First-principles data

Calculations on Mn<sub>9</sub>Si<sub>2</sub>Ge in #164 with DFT (r2SCAN) yield a total magnetic moment per atom of 2.22 μB/atom. Calculations on enargite (Cu<sub>3</sub>AsS<sub>4</sub>) with SCAN+rVV10 yield a theoretical widest band gap in the vicinity of the Fermi level of 0.998 eV and a theoretical gap between the highest occupied and lowest unoccupied levels of 0.092 eV. Experimentally, it has a band gap of 1.24 eV. With DFT (r2SCAN), we obtain for Au<sub>3</sub>TaS<sub>4</sub> in #215 a theoretical E<sub>gap</sub> of 0.65 eV. With hybrid DFT (HSE06), we obtain for substitutional Pt on the Au site (Pt<sub>Au</sub>) in Nb<sub>2</sub>Ru<sub>2</sub>Au in #127 (1 in every 6 substituted) a substitutional energy of -0.74 eV. Calculations on the (101) facet of Sc<sub>5</sub>PtAu<sub>4</sub> in #123 (13.2 Å thick film) with HSE03 (remark: doubtful: it includes the strain energy of another functional's geometry) yield a specific surface energy of 1.48 J/m2. With SevenNet-0 (machine-learned potential), we obtain for RuFeRhGa in #216 a min. optical phonon freq. at Γ (imag. as negative) of 89.86 cm-1. With MS0, we obtain for a 2D sheet of Zr<sub>2</sub>TiSe<sub>3</sub>Te<sub>3</sub> in #8 (thickness of 2 layers) a workfunction of 5.00 eV. Calculations on Mn<sub>2</sub>FePtNi<sub>4</sub> in #65 with DFT (LDA) (remark: doubtful: it includes the strain energy of another functional's geometry) yield a formation energy per atom of 0.09 eV atom⁻¹.